DFT results

Within HSEsol, Ag8Mg16Ga7SbTe32 (I-42m) (no spin) is found to have a calculated energy band gap of 1.37 eV.
Within r2SCAN0, Y11Al20MoO48 (F222) is found to have a calculated energy band gap of 3.77 eV.
BaMg8Cd23Se32 (P-42m) was studied in HSEsol, where its calculated energy band gap equals 1.96 eV.
γ-Sr2GeSe4 was studied in HSE06, where its calculated energy band gap equals 2.75 eV. Experimentally, it has a band gap of 2.0 eV (optical).